| Crystal | Space group | System | Theory | Remark | Result | lab value |
|---|---|---|---|---|---|---|
| La<sub>2</sub>Y<sub>2</sub>Ge<sub>2</sub>O | I4/mmm, #139 | - | DFT-PBEsol | - | lattice constant a 4.526 Å; lattice constant c 16.12 Å; density 6.205 g/cm³; mean distance to the nearest neighbour 2.657 Å | - |
| Zr<sub>2</sub>I<sub>4</sub>BrCl | Pm, #6 | 3 GPa | vdW-DF-C09 | - | theoretical band gap 0.00 eV | - |
| Ti<sub>5</sub>Fe<sub>4</sub>Rh | P4/mmm, #123 | - | SevenNet-0 (machine-learned potential) | - | elastic constant C44 6.87 GPa; Poisson's ratio (Hill average) 0.444; longitudinal speed of sound in a polycrystal 5.439 km/s; transverse speed of sound in a polycrystal 1.723 km/s; elastic Debye temperature 246.2 K | - |
| Mn<sub>3</sub>B<sub>4</sub> | Immm, #71 | under biaxial strain of -1% in the (010) plane | DFT-PBEsol | - | volume 7.6 Å³ per atom | unstrained Mn3B4 (Immm): volume = 8.24 Å³/atom (diffraction) |
| PbC2O4 | C2/c | - | rev-vdW-DF2 | - | hole mass (harmonic mean over directions) 1.714 m_e | - |
| TaPd | P4/nmm, #129 | under biaxial strain of -1.5% in the (001) plane | DFT-HSE06 | - | theoretical band gap 0.00 eV | - |
| tin dioxide (SnO<sub>2</sub>) | P2<sub>1</sub>/c, #14 | - | DFT-r2SCAN | - | lowest optical phonon at the zone centre (negative if imaginary) -135.1 cm⁻¹ | - |
| Cd<sub>2</sub>ZnSSe<sub>2</sub> | Cmc2<sub>1</sub>, #36 | uniaxial [100] strain of -2.4% | DFT-HSE06 | - | volume 25.4 Å³ per atom | - |
| Sc<sub>2</sub>PdSi<sub>2</sub> | C2/m, #12 | - | DFT-r2SCAN | - | lattice constant a 10.09 Å; lattice constant b 4.064 Å; lattice constant c 9.540 Å; density 4.855 g/cm³; mean distance to the nearest neighbour 2.555 Å; β of the conventional cell 118.0 ° | - |
| Al<sub>2</sub>Cu | I4<sub>1</sub>/amd, #141 | - | DFT-r2SCAN | - | volume 14.8 Å³ per atom | Al2Cu (I4/mcm): volume = 14.96 Å³/atom (diffraction) |
| AgCuF<sub>6</sub> | R-3, #148 | - | DFT (LDA) | doubtful: it relaxed to a cell whose proportions differ from the given one's by over 8% | theoretical band gap 0.00 eV | - |
| Ni2Te | Cmcm | on the lattice of Ni2Se | rVV10 | - | density of states within about 0.2 eV of the Fermi level 1.054 states/eV per atom | - |
| Nb<sub>3</sub>TaCo<sub>4</sub> | P4/mmm, #123 | - | DFT-PBEsol | without LO-TO splitting | highest zone-center phonon 232 cm⁻¹ | - |
| B2 IrAl | - | uniaxial [001] strain of +1.5% | DFT-HSE06 | - | energy relative to the unstrained cell -0.434 meV/atom; uniaxial stress, positive in tension -3.453 GPa | - |
| Mn<sub>3</sub>FePt<sub>4</sub> | P4/mmm, #123 | - | PET-OMat-S (machine-learned potential) | not the ground state | formation energy -0.33 eV per atom | - |
| Cs4Ta3NbO12 | Im-3m | - | DFT-r2SCAN | - | electron effective mass 0.43 electron masses | - |
| ZrV<sub>3</sub>Co<sub>4</sub>Ge<sub>4</sub> | Pm, #6 | using the V<sub>3</sub>WCo<sub>4</sub>Ge<sub>4</sub> cell parameters | N12 | - | density of states within about 0.4 eV of the Fermi level 0.862 states/eV per atom | - |
| manganese hexafluorotitanate (MnTiF<sub>6</sub>) | P-1, #2 | -3% (010) biaxial strain, out-of-plane dimension fixed | BLYP | - | magnetic moment 0.00 μB per atom | - |
| Ag2B2S2TeSe | C2 | - | DFT-HSE06 | - | theoretical band gap 1.98 eV | - |
| Pd<sub>3</sub>Cu<sub>2</sub>In<sub>2</sub> | R-3m, #166 | under biaxial strain of +1% in the (0001) plane | r2SCAN+SOC | - | theoretical band gap 0.00 eV | - |
| Li<sub>5</sub>HF<sub>4</sub> | R-3m, #166 | - | DFT-r2SCAN | - | theoretical band gap 6.02 eV | - |
| Mg<sub>3</sub>WN<sub>4</sub> | C2/m, #12 | under biaxial strain of -0.5% in the (001) plane | DFT-HSE06 | - | theoretical band gap 2.94 eV | - |
| Ba<sub>3</sub>ZrTi<sub>2</sub>O<sub>9</sub> | Pmm2, #25 | under biaxial strain of +3% in the (010) plane | DFT (LDA) | doubtful | hole mass (harmonic mean over directions) 1.348 m_e | - |
| MnCo<sub>3</sub> | P6<sub>3</sub>/mmc, #194 | - | DFT-r2SCAN | - | magnetic moment 2.23 μB per atom | Co0.75Mn0.25 (alloy, Fm-3m): saturation moment per atom = 0.5 μB (magnetisation) |
| MnNi<sub>5</sub>In<sub>4</sub> | P4/mmm, #123 | - | DFT-PBEsol | - | density of states within about 0.2 eV of the Fermi level 0.536 states/eV per atom; spin polarisation near the Fermi level -6.11 %; largest spin moment on one atom 3.395 μB | - |
| α-CF4 | C2/c | at 3 GPa | r2SCAN+D4 | - | electron effective mass 0.65 electron masses | - |
| In2Sn2O5 | P-3m1 | - | DFT-HSE06 | - | theoretical smallest direct gap 0.933 eV | - |
| HfWN<sub>2</sub> | P-6, #174 | - | DFT-r2SCAN | - | density of states within about 0.4 eV of the Fermi level 0.155 states/eV per atom | - |
| Pr<sub>2</sub>Zr<sub>2</sub>O<sub>5</sub>S<sub>2</sub> | I4/mmm, #139 | 10 GPa | DFT-PBEsol | - | largest spin moment on one atom 1.877 μB | - |
| Rb<sub>3</sub>NbO<sub>4</sub> | I-42m, #121 | under biaxial strain of +4.5% in the (100) plane | DFT-PBEsol | - | volume 24.6 Å³ per atom | - |
| BaOsF<sub>6</sub> | R-3m, #166 | - | SevenNet-0 (machine-learned potential) | - | formation energy -2.54 eV per atom | - |
| IrZrTe<sub>4</sub> | P2/m, #10 | - | rVV10 | - | elastic Debye temperature 133.8 K | - |